Within r2SCAN meta-GGA, NdPO4 in P21/c is found to have an E_form of -3.26 eV atom⁻¹. In experiments on NdPO4 (P21/c), the formation enthalpy is -3.394 eV/atom (monazite, powder, 298.15 K, high temperature drop solution calorimetry).
ZnBi2B2O7 in #32 was studied in r2SCAN meta-GGA, where its E_form equals -1.94 eV atom⁻¹.
Within r2SCAN+U, NaFeSe2O8 in #12 is found to have an E_form of -1.20 eV atom⁻¹.
PbTlPSe4 in #33 was studied in r2SCAN+rVV10, where its E_form equals -0.42 eV atom⁻¹.
HgMgS2 in #115 was studied in r2SCAN meta-GGA, where its E_form equals -0.92 eV atom⁻¹.
K7Nb(SO4)6 in R-3 was studied in r2SCAN meta-GGA, where its E_form equals -1.97 eV atom⁻¹.
Within r2SCAN meta-GGA, NbZrC2 in #166 is found to have an E_form of -0.84 eV atom⁻¹.
Within r2SCAN+U, NaFe(SO4)F in C2/c is found to have an E_form of -2.01 eV atom⁻¹.
Within r2SCAN meta-GGA, K2ZrSi3O9 in P63/m is found to have an E_form of -3.06 eV atom⁻¹. Experimentally, K2ZrSi3O9 (P63/m) has a formation enthalpy of -4569.9 kJ/mol, or -3.1576 eV/atom (wadeite, 298 K, drop-solution calorimetry).
Cr4GaSe8 in #216 was studied in r2SCAN meta-GGA, where its E_form equals -0.78 eV atom⁻¹.
Mo4Gd4O11 in #55 was studied in r2SCAN+U, where its E_form equals -2.78 eV atom⁻¹.
BaSb2O4 in #12 was studied in r2SCAN+rVV10, where its E_form equals -2.02 eV atom⁻¹.
Within r2SCAN+rVV10, BiAgCa in #186 is found to have an E_form of -0.65 eV atom⁻¹.
Within r2SCAN meta-GGA, Cu2BaSe2 in #139 is found to have an E_form of -1.02 eV atom⁻¹.
InYTe3 in #40 was studied in r2SCAN+rVV10, where its E_form equals -1.01 eV atom⁻¹.
Within r2SCAN meta-GGA, Mn2SrAs2 in #139 is found to have an E_form of -0.92 eV atom⁻¹.
Within r2SCAN+U, Bi2Fe4O9 in Pbam is found to have an E_form of -1.59 eV atom⁻¹.
Sr3Sb2 in #164 was studied in r2SCAN+rVV10, where its E_form equals -1.23 eV atom⁻¹.
Within r2SCAN+U, PbFe2As2O10H2 in #12 is found to have an E_form of -1.49 eV atom⁻¹.
Rb4Zn3F10 in I4/mmm was studied in r2SCAN meta-GGA, where its E_form equals -2.83 eV atom⁻¹.
CaBa3S4 in #65 was studied in r2SCAN+rVV10, where its E_form equals -2.40 eV atom⁻¹.
Bi2Ca3O7 in #36 was studied in r2SCAN meta-GGA, where its E_form equals -2.16 eV atom⁻¹.
Within r2SCAN meta-GGA, Zr3PbO4F6 in #225 is found to have an E_form of -3.65 eV atom⁻¹.
Sr2V2O7 in C2/m was studied in r2SCAN meta-GGA, where its E_form equals -3.01 eV atom⁻¹.
Within r2SCAN meta-GGA, CrCuTeO6 in #102 is found to have an E_form of -1.34 eV atom⁻¹.
LiFeAs in P4/nmm was studied in r2SCAN meta-GGA, where its E_form equals -0.49 eV atom⁻¹.
TeO3 in #62 was studied in r2SCAN meta-GGA, where its E_form equals -0.92 eV atom⁻¹. Experiment gives TeO3 (R-3c) a formation enthalpy of -348 kJ/mol (298 K).
alpha-Zn3P2 in #137 was studied in r2SCAN meta-GGA, where its E_form equals -0.28 eV atom⁻¹. When it is measured, the formation enthalpy is -38 kcal/mol (298 K).
TiCsF4 in #129 was studied in r2SCAN+U, where its E_form equals -3.56 eV atom⁻¹.
Within r2SCAN meta-GGA, MoZnSr2O6 in #225 is found to have an E_form of -2.58 eV atom⁻¹.
SrAl2Sb2O7 in R32 was studied in r2SCAN meta-GGA, where its E_form equals -2.53 eV atom⁻¹.
Within r2SCAN meta-GGA, cubic TiPbO3 in #221 is found to have an E_form of -2.51 eV atom⁻¹. In the lab, TiPbO3 (P4mm) shows a formation enthalpy of -1191 kJ/mol (single crystal, 298 K, Knudsen effusion mass spectrometry with DSC heat capacities).